Calculated properties

Within HSE06+D3, Nb2Re2S7Te in Pm (under uniaxial strain of +1.5% in the [010] direction) is found to have a calculated smallest direct gap of 1.557 eV, an energy relative to the unstrained cell of 3.071 meV/atom and a uniaxial stress, positive in tension of 2.967 GPa. Within B3LYP, tetragonal Zn3P2 is found to have a calculated smallest direct gap of 1.382 eV. In experiments on it, the band gap is 1.5 eV (300 K, direct). Se in C2/c was studied in rev-vdW-DF2, where its calculated smallest direct gap equals 0.524 eV. Experiment gives Se (P3221) a smallest direct gap of 1.95 eV (at an unstated temperature). Within mBEEF, BiInSe2Te in R-3m is found to have a calculated smallest direct gap of 0.938 eV. An atomically thin sheet of ordered In0.75Ga0.25Te (-0.75% uniaxial strain along the shortest lattice vector) was studied in r2SCAN, where its calculated smallest direct gap equals 1.763 eV. MgZn3SeTe3 in R3m (fixed MgCd3SeTe3 cell) was studied in HSE06, where its calculated smallest direct gap equals 1.685 eV. Within HSE06, ordered Sn0.4Si0.2Ge0.4 in R3m (remark: doubtful) is found to have a calculated smallest direct gap of 0.386 eV. Within r2SCAN, β-AgBiSe2 is found to have a calculated smallest direct gap of 1.191 eV. Within r2SCAN, AgScSe2 in P3m1 is found to have a calculated smallest direct gap of 1.812 eV. Within r²SCAN+D3(BJ), AgH4WNTe4 in I-4 is found to have a calculated smallest direct gap of 0.985 eV. BeHgZn3Te5 in Imm2 was studied in HSE06, where its calculated smallest direct gap equals 1.900 eV. Within HSE06+D3(BJ), SeO3 in P-421c is found to have a calculated smallest direct gap of 4.362 eV. Within B1WC, ZrSnTe4 in Cmc21 (under uniaxial strain of +0.75% in the [010] direction) is found to have a calculated smallest direct gap of 0.975 eV. SrTa2O6 in P-31m (+2.4% biaxial strain in the (10-10) plane, other dimensions held) was studied in HSE06, where its calculated smallest direct gap equals 5.979 eV, its energy relative to the unstrained cell equals 10.47 meV/atom and its mean in-plane stress, positive in tension equals 4.883 GPa. As measured, unstrained SrTa2O6 (orthorhombic, Pnma) has a band gap of 4.4 eV. Within HSE06+D3, As2S2Se in R3m is found to have a calculated smallest direct gap of 1.244 eV. Within SCAN, Ti2Si3C5 in I-4m2 (fixed Hf2Si3C5 cell) is found to have a calculated smallest direct gap of 0.626 eV.